{"compound": "CaTiCu2Ge", "space_group": "I-4m2, no. 119", "system": "lattice fixed to that of CaTiIr2Ge", "method": "GGA-PBEsol", "resistivity times mean free path, ρλ (along c) [10⁻¹⁶ Ω m²]": 88.45}
{"compound": "ScGeS", "space_group": "P4/nmm, no. 129", "method": "rev-vdW-DF2+U+SOC", "calculated band gap [eV]": 0.00}
{"compound": "SrSiO3", "space_group": "P212121", "method": "DFT-LDA", "mean electron mass [m_e]": 0.43}
{"compound": "Cs2Li4PSb", "space_group": "Pmm2, no. 25", "method": "GGA-PBEsol", "remark": "without LO-TO splitting", "top optical phonon [cm-1]": 452}
{"compound": "PdZnF6", "space_group": "R-3, no. 148", "method": "r2SCAN meta-GGA", "volume [Å³/atom]": 12.1, "measured": "volume = 12.10 Å³/atom (diffraction)"}
{"compound": "Cd4MgSe4Te", "space_group": "Imm2, no. 44", "method": "PET-OMat-S (machine-learned potential)", "remark": "without LO-TO splitting", "top optical phonon [cm-1]": 278}
{"compound": "BVO4", "space_group": "I41/amd, no. 141", "method": "DSH", "calculated smallest direct gap [eV]": 2.659}
{"compound": "BaPt5", "space_group": "P6/mmm, no. 191", "method": "HSE12s", "density of states within about 0.4 eV of the Fermi level [states/eV per atom]": 0.535}
{"compound": "CdHg2ZnS4", "space_group": "P3m1, no. 156", "method": "PET-OMAD-S (machine-learned potential)", "remark": "without LO-TO splitting", "top optical phonon [cm-1]": 316}
{"compound": "LaPt4Ag", "space_group": "F-43m, no. 216", "method": "N12-SX", "density of states within about 0.2 eV of the Fermi level [states/eV per atom]": 0.532}
{"compound": "Al2AsSb", "space_group": "P3m1, no. 156", "method": "HSE06 hybrid DFT", "calculated smallest direct gap [eV]": 0.969}
{"compound": "La2Cu2I", "space_group": "P-6m2, no. 187", "system": "lattice fixed to that of La2Ni2I", "method": "HSE06 hybrid DFT", "density of states within about 0.2 eV of the Fermi level [states/eV per atom]": 0.620}
{"compound": "Mn2Fe", "space_group": "C2/c, no. 15", "method": "PBEsol+DMFT", "largest lasting moment of a d shell in the paramagnet [μB]": 0.352, "largest instantaneous moment of a d shell [μB]": 2.063, "mass enhancement of the quasiparticles": 1.483}
{"compound": "MgScGa2", "space_group": "P4/mmm, no. 123", "method": "GGA-PBEsol", "bulk modulus [GPa]": 74}
{"compound": "CaAg3Si2", "space_group": "Cmmm, no. 65", "system": "lattice fixed to that of CaAg3Ga2", "method": "HSEsol+SOC", "calculated band gap [eV]": 0.00}
{"compound": "HfTi2Al4", "space_group": "I4/mmm", "method": "GGA-PBEsol", "elastic constant C33 [GPa]": 198.6, "elastic constant C44 [GPa]": 78.08, "Poisson's ratio (Hill average)": 0.239, "longitudinal speed of sound in a polycrystal [km/s]": 6.348, "transverse speed of sound in a polycrystal [km/s]": 3.717, "elastic Debye temperature [K]": 479.8}
{"compound": "Sc4RhIn", "space_group": "P4/mmm, no. 123", "method": "r2SCAN+SOC", "remark": "doubtful", "density of states within about 0.2 eV of the Fermi level [states/eV per atom]": 1.502, "largest spin moment on one atom [μB]": 0.006}
{"compound": "BeCd3Se4", "space_group": "I-42m, no. 121", "method": "DFT-LDA", "calculated band gap [eV]": 0.84}
{"compound": "CaFI", "space_group": "P4/nmm, no. 129", "method": "GGA-PBEsol", "elastic constant C33 [GPa]": 14.63, "elastic constant C44 [GPa]": 7.87, "Poisson's ratio (Hill average)": 0.208, "longitudinal speed of sound in a polycrystal [km/s]": 2.974, "transverse speed of sound in a polycrystal [km/s]": 1.807, "elastic Debye temperature [K]": 206.7}
{"compound": "SrCu2Al9", "space_group": "P6/mmm", "method": "HSE06 hybrid DFT", "density of states within about 0.4 eV of the Fermi level [states/eV per atom]": 0.346}
{"compound": "KHSe", "space_group": "I4mm, no. 107", "method": "r2SCAN+rVV10", "density [g/cm³]": 2.415, "mean distance to the nearest neighbour [Å]": 1.917, "lattice constant a [Å]": 4.668, "lattice constant c [Å]": 7.514, "mean distance from the K site to its 10 nearest neighbours [Å]": 3.315}
{"compound": "BaSn2Te3", "space_group": "P-3m1, no. 164", "method": "rVV10+SOC", "calculated smallest direct gap [eV]": 0.620}
{"compound": "CuC2N3", "space_group": "Cmcm, no. 63", "system": "-1% equibiaxial strain in (001)", "method": "vdW-DF3-opt1", "remark": "doubtful: it relaxed to a cell whose proportions differ from the given one's by over 8%", "volume [Å³/atom]": 12.5}
{"compound": "HfTa2", "space_group": "P-6m2, no. 187", "method": "MACE-MPA-0 (machine-learned potential)", "volume [Å³/atom]": 19.4}
{"compound": "Cu2VTeS3", "space_group": "Cm", "method": "r2SCAN+D3(BJ)", "density [g/cm³]": 4.381, "mean distance to the nearest neighbour [Å]": 2.242, "lattice constant a [Å]": 7.534, "lattice constant b [Å]": 7.849, "lattice constant c [Å]": 5.166, "β of the conventional cell [°]": 94.39}
{"compound": "Fe2CoGe", "space_group": "P4/mmm, no. 123", "system": "-1% equibiaxial strain in (100)", "method": "HSE06 hybrid DFT", "net moment [μB/atom]": 2.01, "measured": "unstrained Fe2CoGe (F-43m): saturation moment per atom = 1.25 μB (polycrystal, 5 K, SQUID magnetometry at 5 T)"}
{"compound": "Sr2PbSnO", "space_group": "P4/mmm, no. 123", "method": "MACE-MPA-0 (machine-learned potential)", "volume [Å³/atom]": 26.3}
{"compound": "LaScNi2Ga2", "space_group": "C2/m, no. 12", "method": "GGA-PBEsol", "density of states within about 0.4 eV of the Fermi level [states/eV per atom]": 0.780}
{"compound": "CuGaI4", "space_group": "I-4, no. 82", "system": "at a pressure of 0.5 GPa", "method": "r2SCAN meta-GGA", "lowest optical phonon at the zone centre (negative if imaginary) [cm⁻¹]": 42.90}
{"compound": "Ga3In2As4Sb", "space_group": "Cm", "method": "GFN1-xTB (tight binding)", "lowest optical phonon at the zone centre (negative if imaginary) [cm⁻¹]": 22.96}
{"compound": "Hf4CN3", "space_group": "Pm-3m, no. 221", "method": "DFT-LDA", "density of states within about 0.2 eV of the Fermi level [states/eV per atom]": 0.262}
{"compound": "Ti3MoN4", "space_group": "P-6m2", "method": "GGA-PBEsol", "lowest optical phonon at the zone centre (negative if imaginary) [cm⁻¹]": 231.6, "resistivity from phonons at 300 K (in the basal plane) [μΩ cm]": 41.30, "resistivity from phonons at 300 K (along c) [μΩ cm]": 41.44, "electron-phonon coupling constant λ": 0.451, "electrons' mean free path at 300 K [nm]": 3.757}